First-principles data

revTPSS run on indium phosphide (P6_3/mmc, #194) finished: average volume per atom = 20.9 Å3/atom [measured: InP (F-43m): volume 25.27 Å³/atom (diffraction)]
MACE-MPA-0 (machine-learned potential) run on Tl-2201 (Tl-2201) (I4/mmm, #139), +2.25% biaxial strain in the (100) plane finished: average volume per atom = 17.2 Å3/atom [measured: unstrained Tl2Ba2CuO6 (Cmce): volume 15.87 Å³/atom (diffraction)]
MACE-MPA-0 (machine-learned potential) run on PbCaRuO4 (I4mm) finished: average volume per atom = 13.6 Å3/atom
MACE-MPA-0 (machine-learned potential) run on Bi1 Na1 O2 (P2_1/m, #11) finished: average volume per atom = 19.8 Å3/atom [measured: Bi1 Na1 O2 (C2/c): volume 15.60 Å³/atom (diffraction)]
EAM (force field) run on Fe2Co3Ni (P3m1) finished: average volume per atom = 11.3 Å3/atom
PBE+D3 run on Cd1 Cu1 (P4mm, #99) finished: average volume per atom = 15.8 Å3/atom
MACE-MPA-0 (machine-learned potential) run on PtPd2NiGe2 (P-4m2) finished: average volume per atom = 15.0 Å3/atom
revPBE run on Ca1 Ga2 P2 (P6_3/mmc, #194) finished: average volume per atom = 22.2 Å3/atom
LDA run on ordered Ga0.5Al0.5P (R3m, #160) finished: average volume per atom = 19.9 Å3/atom
PBEsol run on HfZrTi2Ge4Si4 (C2), -1.2% uniaxial strain along [100] finished: average volume per atom = 15.6 Å3/atom
LAK run on calcite (calcium carbonate) finished: average volume per atom = 12.3 Å3/atom [measured: volume 12.25 Å³/atom (295 K, diffraction)]
rev-vdW-DF2 run on Hf1 Pt2 Se6 (P-3m1, #164) finished: average volume per atom = 22.3 Å3/atom
r2SCAN run on Hg4 S2 Se1 Te1 (Pmmm, #47) finished: average volume per atom = 23.7 Å3/atom
PBEsol run on TaNbSb2 (Imm2) finished: average volume per atom = 20.6 Å3/atom
MACE-MPA-0 (machine-learned potential) run on PbAl2HfO6 (P4/mmm) finished: average volume per atom = 10.5 Å3/atom
SevenNet-0 (machine-learned potential) run on Ba1 O2 S1 Ti1 (Pm, #6), -2.4% uniaxial strain along [010] finished: average volume per atom = 18.2 Å3/atom
PBEsol run on Ni3 Pd1 (Fm-3m, #225), at 5 GPa finished: average volume per atom = 11.4 Å3/atom
PBE run on YNi2B2C (I4/mmm), -3% uniaxial strain along [001] finished: average volume per atom = 10.8 Å3/atom
PBE run on Hf1 Nb2 O8 Zr1 (C222, #21) finished: average volume per atom = 13.9 Å3/atom
SevenNet-l3i5 (machine-learned potential) run on MnFe2Ni9 (P4/mmm), +1.5% biaxial strain in the (110) plane finished: average volume per atom = 11.3 Å3/atom
PBE run on L21 Ni2MnGa, +1% biaxial strain in the (001) plane finished: average volume per atom = 12.3 Å3/atom
PET-MAD-S 1.6 (machine-learned potential) run on CsInBrF2 (Imm2) finished: average volume per atom = 26.5 Å3/atom
PBE run on 4H-zinc sulfide, -1.6% biaxial strain in the (0001) plane finished: average volume per atom = 19.8 Å3/atom [measured: unstrained ZnS (4-layer polytype, P63mc): volume 19.81 Å³/atom (diffraction)]
MACE-MPA-0 (machine-learned potential) run on arsenic pentoxide (Fdd2, #43), +1.2% biaxial strain in the (100) plane finished: average volume per atom = 17.1 Å3/atom [measured: unstrained As2O5 (P212121): volume 12.07 Å³/atom (diffraction)]